Simulation summary

Crystal; Space group; Case; Functional; Remark; Result; experiment
rhombohedral RbInC₂O₆; R-3, #148; -; optB86b-vdW; -; ΔEf -1.73 eV per atom; -
SnGe; P3m1; -; HISS; -; theoretical minimum direct energy gap 0.420 eV; -
orthorhombic RhPtAl₂; Cmmm, #65; on the lattice of RhNiAl2; MACE-MPA-0 (machine-learned potential); without LO-TO splitting; highest optical phonon frequency at Γ 371 cm^-1; -
SiC; P42/mnm; +0.8% biaxial strain in the (001) plane; GFN1-xTB (tight binding); -; cell volume per atom 12.0 Å^3/atom; unstrained SiC (R3m): volume = 10.33 Å³/atom (diffraction)